First-principles data

Formula & Space group & System & Theory & Calculated smallest direct gap [eV] & experiment \\
\hline
Zn3SSeTe & P3m1 & biaxial ε_∥ = -1.5%, (0001) plane & WC & 0.242 & - \\
ordered Sn$_{0.5}$Si$_{0.5}$O$_2$ & I$\bar{4}$ & - & DFT-r2SCAN & 4.311 & - \\
cubic perovskite ZrBaO$_3$ & - & - & DFT-HSE06 & 4.835 & smallest direct gap 5.3 eV (cubic perovskite, Γ-Γ) \\
TaAgO$_3$ & Pm$\bar{3}$m & +4.5% (001) biaxial strain & GW (G₀W₀@PBE) & 3.311 & - \\
ordered Na$_{0.75}$Li$_{0.25}$I & P$\bar{4}$3m & - & HSE06@PBE & 4.802 & - \\
wurtzite MgTe & P6$_3$mc & under 1.5 GPa pressure & GW (G₀W₀@LDA) & 3.614 & MgTe (β, wurtzite, P63mc) at ambient pressure: band gap 3.49 eV (direct) \\
Sn$_2$PbBaO$_6$ & P4/mmm & - & DFT-PBE & 1.455 & - \\
LuBiAl2O6 & P4/mmm & - & HSE06@PBE & 4.544 & - \\
SnNa$_4$O$_3$ & Cc & -2.4% (100) biaxial strain & DFT-PBEsol & 2.032 & - \\
ordered ScGa$_{0.5}$Al$_{0.5}$O$_3$ & Cm & +1.5% uniaxial deformation along [100] & optB88-vdW & 2.856 & - \\
AlGa$_2$As$_3$ & P3m1 & - & HSE06@PBE & 1.267 & - \\
ordered BaZr$_{0.5}$Ti$_{0.5}$O$_3$ & Fm$\bar{3}$m & - & DFT-HSE06 & 3.954 & - \\
ordered Sc$_{0.25}$Al$_{0.75}$N & Cm & - & B3LYP & 5.661 & - \\
columbite TiO$_2$ & - & +1.6% strain along [001], no Poisson relaxation & DFT-PBE & 2.521 & unstrained TiO2 (anatase, I41/amd): smallest direct gap 3.5 eV \\
SiO2 & Cmce & +1.5% uniaxial strain along [010], other dimensions held & DFT-PBEsol & 5.463 & unstrained SiO2 (P42/mnm): optical gap 8.75 eV (single crystal, 290 K, optical absorption threshold) \\
ZrGeO$_4$ & Cmmm & - & WC & 1.338 & - \\